Calculated properties

formula & space group & system & theory & result & expt. \\
\hline
La2 O5 Se2 Sn2 & No. 139 & - & B3PW91 & calculated smallest direct gap 1.065 eV; median energy of the optical transitions 6.806 eV & - \\
Ca2HfTiO6 & I4/m & at 1.5 GPa & HSE06 hybrid DFT & calculated smallest direct gap 4.644 eV & - \\
Cs1 K2 Pt2 Rb1 Te4 & No. 5 & +0.5% biaxial strain in the (010) plane & HLE17 & calculated smallest direct gap 1.460 eV & - \\
As1 O16 P2 Sb1 Sc4 & No. 71 & +2.4% uniaxial strain along [010] & mBJ & calculated smallest direct gap 2.715 eV & - \\
C6H7N3OS & No. 14 & at 3 GPa & DD-r2SCANH & calculated smallest direct gap 4.224 eV & - \\
chalcopyrite ZnSiP2 & I-42d & +1.6% biaxial strain in the (001) plane & HSE06 hybrid DFT & calculated smallest direct gap 1.835 eV; hole mass (harmonic mean over directions) 0.286 m_e; energy relative to the unstrained cell 4.242 meV/atom; mean in-plane stress, positive in tension 2.181 GPa & unstrained ZnSiP2 (I-42d): smallest direct gap = 3.03 eV (80 K, thermoreflection), hole mass = 0.4 m_e \\
C14H8S2 & No. 14 & - & r2SCAN+rVV10 & calculated smallest direct gap 2.866 eV & optical gap = 3.25 eV (powder, absorption edge in diffuse reflectance) \\
Hf1 O4 Sn1 & No. 115 & at 12 GPa & r2SCAN meta-GGA & calculated smallest direct gap 3.081 eV & - \\
SiO2 (silicon(IV) oxide) & No. 40 & - & r2SCAN0 & calculated smallest direct gap 8.557 eV & SiO2 (P42/mnm): optical gap = 8.75 eV (single crystal, 290 K, optical absorption threshold) \\
GaSbO4 (gallium antimonate) & No. 13 & - & WC & calculated smallest direct gap 1.445 eV & - \\
Ge1 In2 O6 Zn1 & No. 146 & -2.4% uniaxial strain along [0001] & evGW0@r2SCAN & calculated smallest direct gap 3.743 eV & - \\
In1 Si1 Te3 & No. 12 & - & GW (G0W0@r2SCAN) & calculated smallest direct gap 1.240 eV & - \\
Cd1 O2 Sn1 & No. 25 & at 8 GPa & r2SCAN+rVV10 & calculated smallest direct gap 0.877 eV & - \\
C9H10P2 & P21 & - & HSE06+D3 & calculated smallest direct gap 4.242 eV & - \\
BaTiO3 (barium titanium oxide) & No. 38 & - & HSE06 hybrid DFT & calculated smallest direct gap 4.376 eV & BaTiO3 (tetragonal, P4mm): smallest direct gap = 3.05 eV (single crystal, 298 K, from k^2 extrapolation, optical absorption edge) \\
In2AlGaSe4 & P1 & +0.8% biaxial strain in the (010) plane & HSE06 hybrid DFT & calculated smallest direct gap 1.353 eV & - \\
Cs2 O2 Sn1 & No. 2 & on the lattice of Cs2PbO2 & TPSS & calculated smallest direct gap 1.644 eV & - \\
fcc argon & - & - & r2SCAN+D4 & calculated smallest direct gap 9.574 eV & band gap = 13.85 eV (solid, exciton series limit, solidified gas, electron energy loss) \\
Bi2 Ca4 O1 & No. 139 & +1.5% biaxial strain in the (100) plane & HSE06 hybrid DFT & calculated smallest direct gap 1.725 eV; energy relative to the unstrained cell 3.486 meV/atom; mean in-plane stress, positive in tension 1.450 GPa & - \\
Hg2 S4 Se1 Zn3 & No. 119 & - & r2SCANh & calculated smallest direct gap 1.240 eV & - \\
Al2 As5 Ga5 Sb2 & No. 160 & - & HSE06 hybrid DFT & calculated smallest direct gap 0.400 eV & - \\
C8H8O2S2 & No. 2 & - & HSE06+D3 & calculated smallest direct gap 2.160 eV & - \\
ZnCdTe2 & P-4m2 & +1.5% uniaxial strain along [110] & HSE06 hybrid DFT & calculated smallest direct gap 1.721 eV & - \\
Al1 O6 Ta1 Ti1 & No. 102 & - & DD-r2SCANH & calculated smallest direct gap 4.001 eV & - \\
Co1 H6 Rb3 & No. 225 & - & AM05 & calculated smallest direct gap 1.746 eV & - \\
C10H4O2S4 & P-1 & - & rVV10 & calculated smallest direct gap 0.873 eV & - \\
LaInS2 & R-3m & +3% biaxial strain in the (0001) plane & r2SCAN meta-GGA & calculated smallest direct gap 2.191 eV & - \\
Al1 Li1 Se4 Zn2 & No. 82 & on the lattice of LiCd2AlSe4 & sX-LDA & calculated smallest direct gap 2.422 eV; hole mass (harmonic mean over directions) 0.521 m_e & - \\
Ge4 S1 Se2 Te1 & No. 160 & - & r2SCAN-L & calculated smallest direct gap 0.808 eV & - \\
C7H5ClO2 & No. 4 & - & r2SCAN+D3(BJ) & calculated smallest direct gap 2.456 eV & - \\
Au2 Ba1 Hf1 Te4 & No. 23 & - & B1WC & calculated smallest direct gap 2.101 eV & - \\
Bi1 H1 Rb1 Y1 & No. 160 & on the lattice of RbInBiH & HSE12s & calculated smallest direct gap 2.037 eV & - \\